DFT results

| compound | space group | system | functional | remark | result | measured |
|---|---|---|---|---|---|---|
| FePd$_{14}$Pt | Amm2 | - | r2SCAN | - | ρ$_{calc}$ 12.15 g/cc; average nearest-neighbour interatomic distance 2.733 Å; cell parameter a 9.025 Å; b 5.516 Å; lattice parameter c 9.555 Å; average nearest-neighbor distance at the 12-coordinate Pd site 2.763 Å | - |
| Cd$_{2}$Mg$_{2}$S$_{5}$Zn | P1 | P1 ordering, 55% unlike pairs | HSE06 | - | V/N 23.1 Å^3/atom | - |
| Cd$_{4}$HgMgSe$_{4}$Te$_{2}$ | Pmm2 | - | r2SCAN0+SOC | - | computed min. direct gap 1.847 eV | - |
| MnNi$_{3}$ | I4/mmm | - | PBEsol | - | E$_{f}$ -0.06 eV per atom | - |
| In$_{5}$Ni$_{4}$ | I4/mmm | - | MACE-MPA-0 (machine-learned potential) | - | minimum optical phonon frequency ω$_{min}$ at the Γ point (imaginary modes negative) -79.18 1/cm | - |
| Ca$_{2}$O$_{6}$SZn | R$\bar{3}$ | - | PBEsol | doubtful | Hill-averaged shear modulus G$_{H}$ 48.91 GPa; VRH Young's modulus 133.2 GPa; VRH Poisson's ratio 0.361; v$_{L}$ (polycrystal) 7.062 km s⁻¹; S-wave velocity of the polycrystalline material 3.292 km s⁻¹; Debye temperature Θ$_{D}$ from the average sound velocity 511.1 K | - |
| C$_{12}$H$_{16}$Cl$_{2}$CuN$_{4}$O$_{8}$ | P$\bar{1}$ | - | SCAN+rVV10 | - | V/N 9.2 Å^3/atom | volume 10.03 Å³/atom (296 K, diffraction) |
| As$_{2}$Cr$_{3}$O$_{8}$ | P$\bar{1}$ | at the lattice parameters of Cu$_{3}$As$_{2}$O$_{8}$ | PBEsol | doubtful: two programs disagree under PBEsol | maximum atom-resolved spin moment 3.122 μ_B | - |
| Si$_{8}$TaZr$_{7}$ | Cm | - | r2SCAN | - | V/N 17.3 Å^3/atom | - |
| perovskite GeMgO$_{3}$ | Pnma | - | LDA | doubtful: it includes the strain energy of another functional's geometry | E$_{f}$ -2.42 eV per atom | GeMgO3 (phase not stated): formation enthalpy -1208.3 kJ/mol (298 K) |
| AlIn$_{2}$N$_{2}$Sb | P$\bar{3}$m1 | - | PET-OMat-S (machine-learned potential) | - | single-crystal elastic constant C44 1.36 GPa; VRH Poisson's ratio 0.422 | - |
| Mo$_{2}$S$_{8}$Zr | P$\bar{3}$m1 | - | PBEsol+DMFT | - | maximum dynamically screened moment of a d shell in the paramagnetic state 0.000 μ_B; highest instantaneous on-site magnetic moment of the d electrons 1.728 μ_B | - |
| AlPdPt$_{2}$ | P4/mmm | - | EAM (force field) | - | single-crystal elastic constant C44 75.70 GPa; VRH Poisson's ratio 0.382; v$_{L}$ (polycrystal) 4.597 km s⁻¹; S-wave velocity of the polycrystalline material 2.008 km s⁻¹; Debye temperature Θ$_{D}$ from the average sound velocity 274.2 K | - |
| AlCa$_{2}$GaN$_{2}$ | I$\bar{4}$m2 | - | PBEsol | - | V/N 15.6 Å^3/atom | - |
| TiSHCl | R3m | - | mTASK | - | computed energy gap 2.07 eV | - |
| K4Cd4As2BiSb | I4mm | - | AM05 | - | V/N 30.0 Å^3/atom | - |
| Cs2InH4F | P4/mmm | - | PBEsol | - | incompressibility 18 GPa | - |
| Cd$_{2}$N$_{2}$Ni$_{3}$Y$_{3}$ | R$\bar{3}$m | at the lattice parameters of Y$_{3}$Ni$_{3}$Zn$_{2}$N$_{2}$ | PBEsol | - | density of states within about 0.4 eV of the Fermi energy 0.490 states/eV per atom | - |
| AlIrLu | P$\bar{6}$2m | -3.6% isotropic strain within the (0001) plane | r2SCAN+SOC | doubtful | energy relative to the unstrained structure 10.62 meV atom⁻¹ | - |
| Mg2Cu2Ga3 | C2/m | - | r2SCAN | - | computed energy gap 0.00 eV | - |
| HfTa3C2 | C2/m | - | PBEsol | - | E$_{f}$ -0.64 eV per atom | - |
| MgCdC2N4 | R-3m | on the lattice of MgZnC2N4 | PBEsol | - | m$_{e}$* 0.92 m0 | - |
| GeMn | P6/mmm | - | HSEsol | - | net magnetization 1.86 μ_B/atom | GeMn (cubic B20 (FeSi type), P213): saturation moment per atom 1 μB (ceramic, high-field magnetisation) |
| CuH$_{3}$K | P6$_{3}$/mmc | - | r2SCAN | without LO-TO splitting | highest optical phonon frequency at Γ 1391 1/cm | - |
| LiGaTe2 | I4/mcm | - | r2SCAN | - | E$_{f}$ -0.62 eV per atom | - |
| Al$_{2}$Co$_{3}$Fe | P4/mmm | [001] axis strained uniaxially by -0.5% | PBEsol+DMFT | - | computed energy gap 0.00 eV | - |
| Hf3Sn | P63/mmc | - | MACE-MPA-0 (machine-learned potential) | doubtful: the cell is unstable against strain in DFT | incompressibility 114 GPa | - |
| Al$_{3}$As$_{8}$Ga$_{3}$In$_{2}$ | P3m1 | P3m1 ordering, 40% unlike pairs | HSE12s | - | computed min. direct gap 1.062 eV | - |
| Bi$_{2}$LiNaTe$_{4}$ | P2/m | - | PET-MAD-S 1.6 (machine-learned potential) | - | Hill-averaged shear modulus G$_{H}$ 17.77 GPa; VRH Young's modulus 44.24 GPa; VRH Poisson's ratio 0.245; v$_{L}$ (polycrystal) 2.888 km s⁻¹; S-wave velocity of the polycrystalline material 1.679 km s⁻¹; Debye temperature Θ$_{D}$ from the average sound velocity 175.5 K | - |
| AlIn$_{3}$Mo$_{2}$Sc | Fmm2 | - | r2SCAN+D3(BJ) | - | density of states within about 0.4 eV of the Fermi energy 0.523 states/eV per atom | - |
| Ge$_{2}$Sn$_{3}$ | Cm | [100]–[010] shear strain: +2.4% | r2SCAN | - | density of states within about 0.2 eV of the Fermi energy 0.397 states/eV per atom; energy relative to the unstrained structure 1.638 meV atom⁻¹; stress in shear 0.794 GPa | - |
| AlInMn$_{2}$ | P4/mmm | - | HSE06 | - | incompressibility 65 GPa | - |